{"formula": "MgSiO2(OH)2", "sg": "Pm", "xc": "DFT-HSE06", "theoretical band gap [eV]": 7.0}
{"formula": "MnPS3", "sg": "C2/m", "xc": "DFT-HSE06", "theoretical band gap [eV]": 2.9, "measured": "optical gap 2.94 eV (with localised transitions between d levels at lower energies, at 5 K)"}
{"formula": "Cs2RbAg3Sb2 (cesium rubidium silver antimonide)", "sg": "R-3m", "xc": "DFT-HSE06", "theoretical band gap [eV]": 1.8}
{"formula": "TlLaO2 (thallium lanthanum oxide)", "sg": "R-3m", "xc": "DD-RSH-CAM with spin-orbit coupling", "theoretical band gap [eV]": 2.8}
{"formula": "NaInTe2 (sodium indium telluride)", "sg": "I4/mcm", "xc": "DFT-PBE", "theoretical band gap [eV]": 0.6}
{"formula": "Tl2CuMnCl6 (thallium copper manganese chloride)", "sg": "Pbam", "xc": "r2SCAN+rVV10", "theoretical band gap [eV]": 0.0}
{"formula": "CsLi4I3Cl2", "sg": "P-4m2", "xc": "DFT-HSE06", "theoretical band gap [eV]": 5.4}
{"formula": "U5CS3", "sg": "P6_3/mcm", "case": "spin polarisation off", "xc": "DFT-r2SCAN", "theoretical band gap [eV]": 0.0}
{"formula": "potassium osmate", "sg": "I4/mmm", "xc": "DFT-PBE", "theoretical band gap [eV]": 0.0}
{"formula": "NaLi3Mn4F20", "sg": "I41/a", "xc": "DFT-HSE06", "theoretical band gap [eV]": 4.1}
{"formula": "PrPtH5 (praseodymium platinum hydride)", "sg": "Pmc2_1", "xc": "DFT-r2SCAN", "remark": "4f levels left out", "theoretical band gap [eV]": 0.9}
{"formula": "RbBaAlF6 (rubidium barium aluminum fluoride)", "sg": "F-43m", "xc": "DFT-HSE06", "theoretical band gap [eV]": 10.1}
{"formula": "LuBiSe3 (lutetium bismuth selenide)", "sg": "R3m", "xc": "r2SCAN+rVV10", "theoretical band gap [eV]": 1.4}
{"formula": "V5MoSi2 (vanadium molybdenum silicide)", "sg": "P-4m2", "xc": "DFT-PBE", "theoretical band gap [eV]": 0.0}
{"formula": "TlSr2PoO6", "sg": "P-1", "xc": "DFT-r2SCAN", "theoretical band gap [eV]": 0.0}
{"formula": "La2Ir3Si2 (lanthanum iridium silicide)", "sg": "Amm2", "xc": "DFT-PBE", "theoretical band gap [eV]": 0.0}